Simulation summary

Crystal & Space group & Case & experimental value & Method & Remark & Result \\
\hline
BaGd$_{2}$O$_{4}$ & Fd$\bar{3}$m & neutral Ba interstitial (Ba$_{\mathrm{i}}$), 28 atoms/cell & - & HSE06 & - & calculated energy of the lowest unoccupied state relative to the highest occupied state 0.000 eV \\
Hf7Zr3 & Immm & (100) surface, 9.6 Å film & - & HSE06 & doubtful: it includes the strain energy of another functional's geometry & surface energy γ 1.77 J/m^2 \\
PdNi$_{4}$Cu$_{4}$(001) slab & I4/mmm & d$_{slab}$ = 7.1 Å & - & optPBE-vdW & doubtful & near-E$_{F}$ spin polarization -57.37 % \\
TaCoNi$_{2}$ & I$\bar{4}$m2 & - & - & PBEsol & - & single-crystal elastic constant C13 204.2 GPa; single-crystal elastic constant C33 350.7 GPa; single-crystal elastic constant C44 136.7 GPa; ν$_{H}$ 0.317; longitudinal sound speed in the polycrystalline material 5.598 km s⁻¹; shear sound speed (polycrystalline) 2.899 km s⁻¹ \\
NbC & P6$_{3}$/mmc & - & - & rev-vdW-DF2 & - & density of states within about 0.4 eV of the Fermi energy 0.389 states/eV per atom \\
NbIr$_{2}$Cu(100) slab & I4/mmm & d$_{slab}$ = 7.9 Å & - & optB86b-vdW & doubtful: it includes the strain energy of another functional's geometry & surface energy γ 3.02 J/m^2 \\
EuZnSbF & - & (100)-oriented film, t ≈ 8 Å, outermost Sb atoms replaced with Bi & - & HSEsol & - & largest on-site spin moment 6.738 μB \\
cubic Laves phase ZrFe$_{2}$ & - & neutral Fe vacancy (V$_{\mathrm{Fe}}$), 24 atoms/cell & - & PBEsol & - & density of states within about 0.4 eV of the Fermi energy 1.018 states/eV per atom; near-E$_{F}$ spin polarization -13.60 %; net spin magnetisation per cell 19.85 μB; largest on-site spin moment 1.681 μB \\
MgZn3S4 & Cm & (010) surface, 3.8 Å film & - & r²SCAN+D3(BJ) & doubtful: it includes the strain energy of another functional's geometry & surface energy γ 0.56 J/m^2 \\
Ti4IrAu & P4/mmm & (110) surface, 6.4 Å film & - & PBEsol & - & E$_{vac}$ − E$_{F}$ 4.09 eV \\
Ni3Au2CuSn6 & P-31m & (11-20) surface, 10.6 Å film & - & HSE06 & - & density of states within about 0.2 eV of the Fermi energy 0.445 states/eV per atom \\
ZrPd2 & I4/mmm & neutral C interstitial, 27-atom cell & - & r2SCAN & - & largest displacement magnitude among host-lattice atoms 0.339 Å \\
KLiZnO$_{2}$ & C2/m & Cd-on-Zn substitution (Cd$_{\mathrm{Zn}}$), 1 of 6 replaced & - & r2SCAN & - & unit-cell edge length a 10.86 Å; cell length b 3.368 Å; lattice constant c 8.268 Å; ⟨d⟩ from the doped site to its 4 NNs 2.188 Å; relative change in volume per atom 2.744 % \\
Sc3TeSe & P21/m & (010) surface, 5.8 Å film & - & TASK & doubtful: the cell's symmetry or starting geometry may have kept it from a lower structure & density of states within about 0.2 eV of the Fermi energy 0.846 states/eV per atom \\
Ba$_{2}$MgMoO$_{6}$ & Fm$\bar{3}$m & Zn-on-Mg substitution (Zn$_{\mathrm{Mg}}$), 1 of 4 replaced & undoped Ba2MgMoO6 (Fm-3m): band gap = 2.7 eV (powder, diffuse reflectance) & r2SCAN & - & calculated maximum gap around the Fermi energy 2.494 eV; calculated energy of the lowest unoccupied state relative to the highest occupied state 2.494 eV \\
Ba2LiAgHfS5 & P-1 & - & - & optB88-vdW & doubtful: it includes the strain energy of another functional's geometry & E$_{form}$ -1.78 eV/atom \\